Calculated properties

Within HSE06@PBE, ReAg2Cl6 [No. 148] (-2.4% (0001) biaxial strain) is found to have a largest local spin magnetic moment μ_spin of 2.124 Bohr magnetons.

Measurements on GeO2 (rutile, P42/mnm) find a band gap of 4.68 eV (10 K, optical absorption). GeO2 [No. 46] was studied in GLLB-SC, where its calculated bandgap energy equals 6.68 eV.

When CdS (P63mc) is measured, the band gap is 2.4 eV (bulk). Within GW (G0W0 from PBE), rock-salt CdS is found to have a calculated bandgap energy of 0.88 eV.

Within r2SCAN+D4, In2Ga2SSe3 [P3m1] (+1% uniaxial strain along [1-100]) is found to have an E_strained − E_unstrained of 0.605 meV/atom and a uniaxial stress (tension positive) of 0.735 GPa.

Ni3SeO6 [No. 146] was studied in hybrid DFT (HSE06) (remark: not the ground state), where its largest local spin magnetic moment μ_spin equals 1.697 Bohr magnetons.

BiAs [No. 216] was studied in WC (remark: doubtful: it includes the strain energy of another functional's geometry), where its energy per atom referenced to the R3m structure equals 322.4 meV/atom.

ScAl3N4 [Pm-3m] was studied in DFT-PBE, where its compression modulus equals 229 GPa.

AlBN2 [Amm2] was studied in PBE+D3(BJ), where its lattice parameter a equals 5.995 Å, its b equals 2.782 Å, its c-axis lattice parameter equals 14.98 Å, its mass per unit volume equals 2.625 g/cm^3 and its mean nearest-neighbour (NN) spacing equals 1.557 Å.